Calculated properties

In the lab, MoOCl2 (C2/m) shows a formation enthalpy of -126 kcal/mol (298 K). When MoOCl2 (space group C2/m, no. 12) is calculated with r²SCAN+D4, the ΔHf is -1.56 eV/atom.
As measured, K2SiO3 (phase not stated) has a formation enthalpy of -1548.1 kJ/mol (single crystal, 298.15 K, HF solution calorimetry). We ran PET-OMat (a learned potential that was trained on PBE), at its own relaxed structure and not DFT's on K2SiO3 (space group P21/c, no. 14) and found that its ΔHf is -2.33 eV/atom.
In experiments on BaWO4 (I41/a), the formation enthalpy is -402 kcal/mol (298 K). We ran revPBE on tetragonal BaWO4 and found that its ΔHf is -2.57 eV/atom.
When AuSn4 (phase not stated) is measured, the formation enthalpy is -9.25 kcal/mol (298.15 K). We ran r²SCAN+rVV10 on η-AuSn4 (space group Ccce, no. 68) and found that its ΔHf is -0.01 eV/atom.
We ran LAK on Na2Ti2As2O (space group I4/mmm, no. 139) and found that its ΔHf is -1.38 eV/atom.
In the lab, LiAlO2 (P41212) shows a formation enthalpy of -1190 kJ/mol (298 K, Kubaschewski's thermochemical tables). When tetragonal γ-LiAlO2 is calculated with optB86b-vdW, the ΔHf is -2.88 eV/atom.
As measured, BaB6 (Pm-3m) has a formation enthalpy of -79.6 kcal/mol (298 K). We ran r²SCAN+D4 on BaB6 (barium boride) (space group Pm-3m, no. 221) and found that its ΔHf is -0.51 eV/atom.
When ThSi2 (P6/mmm) is measured, the formation enthalpy is -174.1 kJ/mol (hexagonal, 298 K). When beta-ThSi2 is calculated with r²SCAN, the ΔHf is -0.63 eV/atom.
In experiments on GaN (P63mc), the formation enthalpy is -37.7 kcal/mol (standard heat of formation extracted from N2 equilibrium pressure curve, equilibrium N2 pressure). When wurtzite GaN (space group P63mc) is calculated with AM05, the ΔHf is -0.52 eV/atom.
When Ba3Gd2P4S16 (space group Pbcn, no. 60) is calculated with PBE0, the ΔHf is -1.34 eV/atom.
When NaB15 (sodium boride) (space group Imma, no. 74) is calculated with vdW-DF2, the ΔHf is -0.11 eV/atom.
When the Lu-Ag compound LuAg2 (space group I4/mmm, no. 139) is calculated with r²SCAN+D4, the ΔHf is -0.30 eV/atom.
We ran PBE+D3 on CeWO4Cl (space group Pc) and found that its ΔHf is -2.59 eV/atom.
In experiments on CsIO3 (phase not stated), the formation enthalpy is -525.9 kJ/mol (298 K). We ran HSE06, corrected for spin-orbit coupling on CsIO3 (space group R3m, no. 160) and found that its ΔHf is -0.85 eV/atom.
Experimentally, La2O3 (P-3m1) has a formation enthalpy of -1794.1 kJ/mol (298 K). We ran vdW-DF2 on hexagonal La2O3 (space group P-3m1) and found that its ΔHf is -3.78 eV/atom.
When the Tm-Au compound TmAu3 (space group Pmmn, no. 59) is calculated with revTPSS, the ΔHf is -0.71 eV/atom.
Experiment gives LaSi2 (I41/amd) a formation enthalpy of -183 kJ/mol (298 K). We ran revPBE on α-ThSi2-type LaSi2 (space group I41/amd) and found that its ΔHf is -0.65 eV/atom.
When PtTe (space group R-3m) is calculated with GGA-PBEsol, the ΔHf is -0.34 eV/atom.
Experiment gives Ni4B3 (Pnma) a formation enthalpy of -179.1 kJ/mol (orthorhombic, 298 K). We ran optB86b-vdW on Ni4B3 (nickel boride) (space group Pnma, no. 62) and found that its ΔHf is -0.29 eV/atom.
We ran r²SCAN+D4 on skutterudite RhAs3 and found that its ΔHf is -0.50 eV/atom.
We ran r²SCAN0 on CsPbI2Br (space group Pnma) and found that its ΔHf is -1.35 eV/atom.
We ran AM05 on P2Se5 (space group P21/c, no. 14) and found that its ΔHf is -0.02 eV/atom.
We ran PBE+D3 on dwornikite (NiSO4·H2O) (remark: D3 may have made this false) and found that its ΔHf is -1.16 eV/atom.
We ran r²SCAN+rVV10 on Zn2Mo3O8 (zinc molybdenum oxide) (space group P63mc, no. 186) and found that its ΔHf is -2.04 eV/atom.